First-principles data

rhenium(III) chloride in R-3m, No. 166 was studied in DFT-LDA, where its V/N equals 24.5 Å³/atom. Experimentally, it has a volume of 26.13 Å³/atom (diffraction).
molybdenum diiodide in Cmce, No. 64 was studied in RPBE (remark: it relaxed far from the starting structure), where its V/N equals 46.7 Å³/atom. As measured, MoI2 (Cmce) has a volume of 34.64 Å³/atom (diffraction).
Within r2SCAN0, zincblende indium(III) antimonide (remark: without LO-TO splitting) is found to have a highest phonon wavenumber at q = 0 (without LO–TO splitting) of 183 1/cm. Experimentally, it has a highest zone-centre phonon of 179.6 cm⁻¹ (zincblende, 300 K, polarized micro-Raman).
europium iron garnet (Eu3Fe5O12) was studied in r2SCAN+D3, where its incompressibility equals 156 GPa. In experiments on Eu3Fe5O12 (Ia-3d), the bulk modulus is 155 GPa (garnet, single crystal, 298 K, from single-crystal stiffnesses).
Within revPBE+D3, CaMn2O4 in Pbcm is found to have a μ_spin(Mn) of 3.04 μ_B. Experimentally, it has an ordered moment of 3.6 μB (orthorhombic, for Mn, 4.2 K).
wolframite-type magnesium tungsten oxide in P2/c, No. 13 was studied in r2SCANh, where its clamped-ion dielectric permittivity ε(∞) equals 3.95.
sphalerite-type cadmium telluride was studied in r2SCAN+rVV10, where its isotropic modulus of rigidity equals 13.6 GPa, its tensile modulus (isotropic) equals 36.8 GPa, its polycrystalline Poisson's ratio ν equals 0.355, its elastic stiffness c11 equals 53.1 GPa, its elastic stiffness c12 equals 37.1 GPa and its elastic stiffness c13 equals 37.1 GPa. When CdTe (F-43m) is measured, the shear modulus is 14.2 GPa, the Young's modulus is 37 GPa (zincblende), the Poisson's ratio is 0.41 (zincblende), the C11 is 52.5 GPa and the C12 is 36.5 GPa (cubic, single crystal, 300 K, ultrasonic or resonance frequency).
Within HSE06+D3, SrCu2O2 in I41/amd is found to have a V/N of 14.0 Å³/atom.
Within rVV10, orthorhombic sodium fluoborate is found to have a ΔHf of -3.03 eV/atom. Experimentally, it has a formation enthalpy of -1843 kJ/mol (298 K, reaction calorimetry).
Within optB88-vdW, Zn2Mo3O8 in P6_3mc, No. 186 is found to have a V/N of 11.2 Å³/atom. In experiments on it, the volume is 11.00 Å³/atom (18 K, diffraction).
thortveitite-type manganous pyrophosphate in C2/m, No. 12 (based on the r²SCAN + U crystal structure) was studied in HSE (remark: on the structure from r²SCAN+U), where its clamped-ion dielectric permittivity ε(∞) equals 2.90.
Within evGW0, beta-gallia in C2/m, No. 12 (r2SCAN-optimized structure) is found to have a calculated band gap of 5.12 eV. Experimentally, Ga2O3 (C2/m) has a band gap of 4.6 eV (beta, monoclinic, powder, 300 K, diffuse reflectance).